Computed values

## CdSnO2 in P4mm
HSE06@PBE results
remark: doubtful: the step to a band edge, which was taken from another method's bands, may not hold here
calculated band-gap energy: 1.19 eV

## RbPbBr3 in Pm-3m, at 2 GPa
GW (G₀W₀@PBE) results
calculated band-gap energy: 1.77 eV

## GaBO2S in Ima2
HSE06@PBE results
calculated band-gap energy: 2.69 eV

## HfZrGe2O8 in I-4
DFT-PBEsol results
calculated band-gap energy: 4.03 eV

## Cs4HfSnCl12 in R-3m
HSE06@PBE results
calculated band-gap energy: 4.35 eV

## phenacite-type Ge3N4, +2% (0001) biaxial strain, out-of-plane dimension fixed
PBE0@PBE results
calculated band-gap energy: 3.31 eV

## MgCd2STe2 in Imm2, +3% (100) biaxial strain, out-of-plane dimension fixed
TASK results
calculated band-gap energy: 1.95 eV

## Sn3GeSi2N8 in Imm2, +2.25% [001]/[010] shear strain
HSE06@PBE results
calculated band-gap energy: 2.03 eV

## ordered SnSe0.5Te0.5 in Amm2, -1.5% (001) biaxial strain
TPSS results
calculated band-gap energy: 0.00 eV

## Ta2O5 in Cmcm
PBE+D3(BJ) results
calculated band-gap energy: 3.12 eV
experiment: Ta2O5 (phase not stated): band gap = 3.9 eV

## SnSrTi2O6 in Fm-3m
revPBE results
calculated band-gap energy: 1.47 eV

## ordered Ga1.5Al0.5O3 in R3
HSE06@PBE results
calculated band-gap energy: 5.19 eV
experiment: Ga1.5Al0.5O3 (alloy, monoclinic beta, C2/m): band gap = 5.15 eV (film, XPS energy loss onset)

## AlB3N4 in Imm2
GFN1-xTB (tight binding) results
remark: doubtful: it relaxed to a cell whose proportions differ from the given one's by over 8%
calculated band-gap energy: 0.66 eV

## ordered Hf0.5Zr0.5O2 in Pmmn, -1% axial strain in the [100] direction
DFT-PBE results
calculated band-gap energy: 4.19 eV

## delta-MoN in P63mc, -1% (0001) biaxial strain
PBE+rVV10L results
calculated band-gap energy: 0.00 eV
experiment: unstrained MoN (hexagonal, ordered, P63mc): band gap = 0 eV (a metal, no gap)

## half-Heusler YNiBi in F-43m, -3% biaxial strain in the (001) plane
DFT-PBEsol results
remark: doubtful: the gap is so narrow that the bands may be crossed or inverted
calculated band-gap energy: 0.11 eV